First-principles data

Formula, Symmetry, System, Functional, Remark, Result, measured
TiSiC2, P3m1, "(11-20) slab, 6.5 Å slab", SevenNet-l3i5 (machine-learned potential), -, specific surface energy 1.7 J/m2, -
Si2GeN4, I-42d, -, DFT-PBE, -, V/N 10 Å3/atom, -
PbSnGe2Si2, Cm, -, DFT-PBEsol, -, V/N 26 Å3/atom, -
Rb2GeS3, C2/m, "Br_S (site 1 of 3), 16.7% Br-doped", AM05, -, total spin magnetic moment of the cell 1 μB; max. atomic spin moment m_s 0.288 μB, -
SnZr3Ba4O12, P4/mmm, "V_O[0] (site 2 of 5), 40-atom supercell", r²SCAN+rVV10, doubtful, total spin magnetic moment of the cell 0.125 μB; max. atomic spin moment m_s 0.011 μB, -
Al2In3N5, R3m, "Sn_In (site 2 of 3), 1 out of 12", AM05, doubtful: it includes the strain energy of another functional's geometry, substitutional energy 0.5 eV, -
TiSi, Cmmm, "neutral B interstitial, 32-atom cell, Si-rich", PET-MAD-S 1.6 (machine-learned potential), -, E_f -0.1 eV, -
Al2Zr4CN, P-3m1, "V_Al[0], 32-atom supercell", DFT-PBEsol, -, average displacement of first-nearest-neighbor atoms away from the defect site -0.011 angstrom; maximum atomic displacement in the host lattice 0.097 angstrom, -
InGa7Se8, -, sheet, DFT-PBEsol, -, mean NN distance 2.470 angstrom; vertical height h between the lowest and highest atoms 4.936 angstrom; lattice parameter a 7.565 angstrom; average distance d_avg from In to the 4 nearest atoms 2.597 angstrom; average distance d_avg from Ga to the 4 nearest atoms 2.474 angstrom, -
Al2ScYN4, P2/m, -, DFT-HSE06, -, calculated width of the largest electronic gap close to E_F 1.724 eV; calculated HOMO-LUMO energy gap ΔE_HL 1.724 eV, -
Ti2LiO4, Imm2, "Bi_Ti (site 2 of 2), 1 out of 10", DFT-PBE, -, DOS within ~0.4 eV of E_F 0.209 states/eV per atom, -
SnHfGe2O8, C2, "Hf_Ge[0] (site 1 of 2), 24-atom supercell, elemental reference states", MACE-MPA-0 (machine-learned potential), -, E_f -5.3 eV, -
Ga2NP, R3m, "(11-20) slab, 7.0 Å slab", vdW-DF-cx, -, electron affinity χ 4.1 eV, -
TaPO5, P4/nmm, -, DFT-r2SCAN, -, V/N 12 Å3/atom, TaPO5 (P21/c): volume 14.08 Å³/atom (diffraction)
B2 CoTi, Pm-3m, "(110) surface, 6.3 Å film", DFT-r2SCAN, doubtful, DOS within ~0.2 eV of E_F 0.615 states/eV per atom; spin polarization near the Fermi level -2.49 %; max. atomic spin moment m_s 1.302 μB, -
chalcopyrite GaCuTe2, -, "(110) slab, 8.6 Å slab", DFT-PBEsol, -, electron affinity χ 3.9 eV, -
SnGeHf2O8, Cmm2, "neutral O vacancy (site 3 of 4), 24-atom cell, from the pure elements", MACE-MPA-0 (machine-learned potential), -, E_f 4.2 eV, -
FePd, R-3m, "(11-20) surface, 8.1 Å film", DFT-PBE, -, work function φ 4.4 eV, -
Ga2AsSb, P3m1, "As_i[0], 36-atom supercell, elemental reference states", DFT-r2SCAN, -, E_f 2.4 eV, -
TiHf3O8, Fmm2, "La_Hf (8-fold site), 1 out of 6", MACE-MPA-0 (machine-learned potential), -, substitutional energy 2.3 eV, -
demicheleite-(I) (BiSI), -, "I_Bi[0], 24-atom supercell, elemental reference states", DFT (LDA), doubtful: it includes the strain energy of another functional's geometry, E_f 2.1 eV, -
Al6ZnSiN8, Pm, "V_N[0] (site 6 of 6), 32-atom supercell", HSE03, -, calculated width of the largest electronic gap close to E_F 2.358 eV; calculated HOMO-LUMO energy gap ΔE_HL 0.887 eV; total spin magnetic moment of the cell 1 μB; max. atomic spin moment m_s 0.080 μB, -
Pt3SSe5, -, "Sb_S in a sheet, 1 out of 4", HSEsol, "doubtful: the k-mesh, or the interpolation on it, may be too coarse", electron affinity χ 5.7 eV, -
In3AlP2AsSb, Pmm2, -, PET-OMat-S (machine-learned potential), -, polycrystalline longitudinal sound velocity 4.415 km s⁻¹; aggregate shear-wave velocity V_S 2.475 km s⁻¹; Debye temperature Θ_D from the average sound velocity 270.0 K, -
anatase TiO2, I41/amd, "(110) surface, 6.7 Å film", DFT-HSE06, -, calculated minimum direct band gap 3.692 eV, "bulk TiO2 (anatase, I41/amd): smallest direct gap 3.98 eV (experiment quoted from earlier work)"
TaWMoP3, Amm2, "(010) surface, 9.7 Å film", DFT-PBE, -, work function φ 4.2 eV, -
Pt4Se7Te, -, "Sb_Se (site 6 of 7) in a sheet, 7.14% Sb-doped", DFT-PBEsol, -, vertical height h between the lowest and highest atoms 7.785 angstrom; ⟨d⟩ from the doped site to its 3 NNs 2.659 angstrom; per-atom area change ΔA/A_0 1.235 %, -
metacinnabar (HgS), -, "(110) slab, 6.2 Å slab", Stillinger-Weber (force field), -, specific surface energy 0.7 J/m2, -
AuTeI, P21/c, "(001) surface, 7.1 Å film", DFT-PBEsol, -, E_vac − E_VBM 5.9 eV, -
Ti2SrBaO6, R3m, -, DFT-r2SCAN, doubtful: the cell and its end members may not have kept one structure, mixing energy relative to BaTiO3 and SrTiO3 in the R3m structure 9.343 meV/atom, -
RuCoAl2, P4/mmm, "(110) surface, 8.2 Å film", DFT (LDA), -, work function φ 5.1 eV, -
InSb, -, "(110) slab, 14.1 Å slab", DFT-PBE, -, mean NN distance 2.859 angstrom; vertical distance between the film's topmost and bottommost nuclei 12.33 angstrom; shortest nearest-neighbor distance 2.844 angstrom, -